crystal & space group & case & method & remark & result & measured \\
\hline
Cs2NaAsO4 & P21/m & - & HSE06@PBE & - & calculated widest band gap in the vicinity of the Fermi level 5.619 eV; calculated gap between the highest occupied and lowest unoccupied levels 5.619 eV & - \\
ordered Mg₀.₅Zn₀.₅O & R3̄m, #166 & F-for-O substitution, sublattice concentration 1/14 & WC & - & calculated widest band gap in the vicinity of the Fermi level 2.062 eV; calculated gap between the highest occupied and lowest unoccupied levels 0.000 eV & Mg0.5Zn0.5O (alloy, P63mc): band gap = 4.5 eV (film) \\
Ba₂ZrTiO₆ & Amm2, #38 & - & PBE+U & - & calculated widest band gap in the vicinity of the Fermi level 2.928 eV; calculated gap between the highest occupied and lowest unoccupied levels 2.928 eV & Ba2ZrTiO6 (alloy, Pm-3m): band gap = 3.3 eV (diffuse reflectance) \\
Ga5Al2PAs6 & Cm & - & HSE06@PBE & - & calculated widest band gap in the vicinity of the Fermi level 1.647 eV; calculated gap between the highest occupied and lowest unoccupied levels 1.647 eV & - \\
Al₄HfTiO₁₀ & Amm2, #38 & N-for-O substitution (next to 2 Al and 2 Hf), with 10% nitrogen & B3LYP & - & calculated widest band gap in the vicinity of the Fermi level 2.145 eV; calculated gap between the highest occupied and lowest unoccupied levels 0.920 eV; total spin magnetic moment of the cell 0.999 Bohr magnetons; maximum site-projected spin moment 0.556 Bohr magnetons & - \\
BaSrTi₂O₆ (BST50) & Cm, #8 & - & r²SCAN & - & calculated widest band gap in the vicinity of the Fermi level 2.307 eV; calculated gap between the highest occupied and lowest unoccupied levels 2.307 eV & Ba0.5Sr0.5TiO3 (alloy, Pm-3m): optical gap = 3.2 eV (film, spin-coated at 8000 rpm on Si(100), annealed 850 C, reflectance Tauc plot) \\
Cs₄SnS₄ & P4̄3m, #215 & - & WC & - & calculated widest band gap in the vicinity of the Fermi level 2.090 eV; calculated gap between the highest occupied and lowest unoccupied levels 2.090 eV & - \\
CaHgGeSe₃ & P6̄, #174 & Al-for-Ge substitution, sublattice concentration 1/6 & r²SCAN & - & calculated widest band gap in the vicinity of the Fermi level 0.765 eV; calculated gap between the highest occupied and lowest unoccupied levels 0.000 eV & - \\
ordered AlAs₀.₇₅P₀.₂₅ & P4̄3m, #215 & neutral Al antisite on the P site, supercell of 64 atoms & GGA-PBE & - & calculated widest band gap in the vicinity of the Fermi level 0.488 eV; calculated gap between the highest occupied and lowest unoccupied levels 0.000 eV & - \\
CaHf₂O₅ & Cmcm, #63 & N-for-O substitution (next to 2 Ca and 2 Hf), sublattice concentration 1/20 & HSE06@PBE & - & calculated widest band gap in the vicinity of the Fermi level 3.348 eV; calculated gap between the highest occupied and lowest unoccupied levels 2.380 eV; total spin magnetic moment of the cell 1 Bohr magnetons; maximum site-projected spin moment 0.268 Bohr magnetons & - \\
In₂Ga₂STe₃ & P3m1, #156 & - & HSE & - & calculated widest band gap in the vicinity of the Fermi level 0.980 eV; calculated gap between the highest occupied and lowest unoccupied levels 0.980 eV & - \\
SnSi4Ge5 & Cm & - & SCAN & - & calculated widest band gap in the vicinity of the Fermi level 0.538 eV; calculated gap between the highest occupied and lowest unoccupied levels 0.538 eV & - \\
ordered Mg₀.₇₅Zn₀.₂₅O & R3̄m, #166 & neutral native O interstitial, supercell of 32 atoms & HSE06@PBE & - & calculated widest band gap in the vicinity of the Fermi level 4.793 eV; calculated gap between the highest occupied and lowest unoccupied levels 4.793 eV & - \\
stishovite (silica) & - & neutral Si vacancy, supercell of 24 atoms & mBJ & - & calculated widest band gap in the vicinity of the Fermi level 5.049 eV; calculated gap between the highest occupied and lowest unoccupied levels 0.000 eV & undoped SiO2 (P42/mnm): optical gap = 8.75 eV (single crystal, 290 K, optical absorption threshold) \\
Al₄C₃ (aluminum carbide) & C2/m, #12 & Ge-for-Al substitution (site 1 of 2), doped at 1 in 16, biaxially strained by +1.2% in the (112̄0) plane & PBE+D3 & - & calculated widest band gap in the vicinity of the Fermi level 1.166 eV; calculated gap between the highest occupied and lowest unoccupied levels 0.000 eV & undoped Al4C3 (R-3m): band gap = 2.3 eV (single crystal, optical absorption) \\
GaAlSbAs & R3m & neutral Al-on-Ga antisite, 28-atom cell & HSE06@PBE & - & calculated widest band gap in the vicinity of the Fermi level 1.005 eV; calculated gap between the highest occupied and lowest unoccupied levels 1.005 eV & - \\
H₂Mg₂SiO₅ & Cm, #8 & - & HSE & - & calculated widest band gap in the vicinity of the Fermi level 6.190 eV; calculated gap between the highest occupied and lowest unoccupied levels 6.190 eV & - \\
rutile TiO2 & P42/mnm & N substituting for O, under -1.2% of biaxial strain in the (001) plane, 1 in 16 & revPBE & - & calculated widest band gap in the vicinity of the Fermi level 1.128 eV; calculated gap between the highest occupied and lowest unoccupied levels 0.502 eV & undoped TiO2 (rutile, P42/mnm): band gap = 3.0 eV (bulk) \\
ordered Sn₀.₅Si₀.₅O₂ & P2₁, #4 & - & vdW-DF & - & calculated widest band gap in the vicinity of the Fermi level 2.541 eV; calculated gap between the highest occupied and lowest unoccupied levels 2.541 eV & - \\
ordered Sn₀.₇₅Ge₀.₂₅O₂ & Pmm2, #25 & - & HSE06@PBE & - & calculated widest band gap in the vicinity of the Fermi level 2.246 eV; calculated gap between the highest occupied and lowest unoccupied levels 2.246 eV & - \\
Al4P3As & R3m & Te substituting for P (site 4 of 6), 16.7% Te & PBE+D3 & doubtful & calculated widest band gap in the vicinity of the Fermi level 1.153 eV & - \\
Al₃PAsSb & Cm, #8 & - & GGA-PBE & - & calculated widest band gap in the vicinity of the Fermi level 0.886 eV; calculated gap between the highest occupied and lowest unoccupied levels 0.886 eV & - \\
ZrGeO₄ (zirconium germanate) & I4̄m2, #119 & Sc-for-Zr substitution, sublattice concentration 1/5 & r²SCAN & - & calculated widest band gap in the vicinity of the Fermi level 3.788 eV; calculated gap between the highest occupied and lowest unoccupied levels 0.000 eV & - \\
Mg₃P₂ (magnesium phosphide) & P3̄m1, #164 & neutral native P interstitial, supercell of 30 atoms & HSE & doubtful & calculated widest band gap in the vicinity of the Fermi level 1.206 eV; total spin magnetic moment of the cell 1 Bohr magnetons & undoped Mg3P2 (Ia-3): band gap = 1.6 eV (approximate value) \\